DFT results

Calculations on MnFe4Pt3 in Pmm2 (on the lattice of MnFe4Ni3) with HSEsol (remark: doubtful: the cell isn't fully relaxed) yield a theoretical bandgap of 0.00 eV.

Calculations on C12H8Br2AuN4 in P-1, #2 (at a pressure of 10 GPa) with rVV10 (remark: doubtful: the cell isn't fully relaxed) yield a theoretical bandgap of 0.00 eV.

Calculations on LiH3O2 in C2/m, #12 with r²SCAN+D3(BJ) yield a theoretical bandgap of 5.66 eV.

With LDA, we obtain for CaY2GaO in P4/mmm a theoretical bandgap of 0.00 eV.

Calculations on Zn4AlGaO7 in P63/mmc, #194 with ωB97X yield a theoretical bandgap of 8.16 eV.

Calculations on Fe2CoNiB4 in Pm, #6 (ordered, space group Pm) with PBEsol+DMFT yield a theoretical bandgap of 0.00 eV.

Calculations on C22H15Cl2O6P in P1, #1 with DD-RSH-CAM yield a theoretical bandgap of 6.21 eV.

With HSE06, we obtain for wurtzite-stannite copper zinc silicon sulfide (ε_[010] = +4.5%, uniaxial) a theoretical bandgap of 2.74 eV. In the lab, unstrained Cu2ZnSiS4 (orthorhombic wurtz-stannite, Pmn21) shows an optical gap of 3.25 eV (optical band edge).

With HSE06, we obtain for La3Cu3Sb4 in I-43d, #220 a theoretical bandgap of 0.54 eV.

With HSE06, we obtain for NbAgCu4 in F-43m, #216 a theoretical bandgap of 0.00 eV.

With HSE06, we obtain for MgCd2Hg2Se5 in C2/m, #12 a theoretical bandgap of 0.00 eV.

With PBEsol, we obtain for Bi2S3 in Pccn (+1.6% biaxial strain in the (001) plane) a theoretical bandgap of 1.29 eV. Experiment gives unstrained Bi2S3 (orthorhombic, Pnma) a band gap of 1.3 eV.

Calculations on CuAu-ordered copper indium sulfide in P-4m2, #115 ((001) plane strained biaxially by +1.6%, remaining dimensions unchanged) with HSE06 yield a theoretical bandgap of 1.14 eV. Experimentally, unstrained CuInS2 (chalcopyrite, I-42d) has a band gap of 1.5 eV.

Calculations on Ag3AsS4 (silver thioarsenate) in Pmn21, #31 (at a pressure of 1 GPa) with PBEsol yield a theoretical bandgap of 0.31 eV.

Calculations on Mn3Cu2Zn3 in Immm, #71 with PBEsol yield a theoretical bandgap of 0.00 eV.

Calculations on AlSeCl in Pmmn, #59 with LDA yield a theoretical bandgap of 1.16 eV.

With MS-PBEl, we obtain for BeZnSn2As4 in I-4, #82 a theoretical bandgap of 0.60 eV.

With TASK, we obtain for HfW2AlC2 in P63/mmc a theoretical bandgap of 0.00 eV.

With PBEsol, we obtain for Ga3Al3P4N2 in P3m1, #156 (-3.6% biaxial strain parallel to (11-20)) a theoretical bandgap of 0.00 eV.

Calculations on Y4PdAu2Zn in R-3m, #166 with HSE06 yield a theoretical bandgap of 0.00 eV.

Calculations on TiPd2Cu4 in C2/m, #12 (fixed TiPd2Au4 cell) with PBEsol yield a theoretical bandgap of 0.00 eV.

With PBEsol+DMFT, we obtain for NiPt3Te4 in Fmmm, #69 (+1% biaxial strain parallel to (001)) a theoretical bandgap of 0.00 eV.

Calculations on Cr2BiTe6 in P-31m, #162 (opposite spins on successive (0001) layers) with PBEsol yield a theoretical bandgap of 0.00 eV.

With DSH, we obtain for S (sulfur) in Cmcm, #63 a theoretical bandgap of 2.32 eV. In the lab, S (Fddd) shows a band gap of 2.5 eV.

Calculations on ordered W0.75Mo0.25O3 in I4mm, #107 (-2% biaxial strain parallel to (110)) with evGW0@PBEsol yield a theoretical bandgap of 1.34 eV.

With HSE06, we obtain for Mg3Hg4Se2Te5 in R3m, #160 a theoretical bandgap of 0.54 eV.

With optB88-vdW, we obtain for MgGeO3 (magnesium metagermanate) in P21/m, #11 a theoretical bandgap of 3.27 eV. Experiment gives MgGeO3 (Pbca) an optical gap of 5.68 eV (polycrystal, 295 K, diffuse reflectance).

Calculations on Ag2Al2STe3 in Pc, #7 (P1 configuration, 42% heteroatomic pairs) with r2SCAN yield a theoretical bandgap of 1.36 eV.

Calculations on In2Al3PAs4 in Imm2, #44 with GW (G₀W₀@r²SCAN) yield a theoretical bandgap of 1.97 eV.

Calculations on BaSr2Mg3O6 in C2, #5 with B3LYP yield a theoretical bandgap of 5.07 eV.

Calculations on MgGeIn2Sb2O8 in Cm, #8 (fixed MgGeAl2In2O8 cell) with BLYP yield a theoretical bandgap of 1.36 eV.

Calculations on GeSi4C in P3m1, #156 with HSE06 yield a theoretical bandgap of 0.00 eV.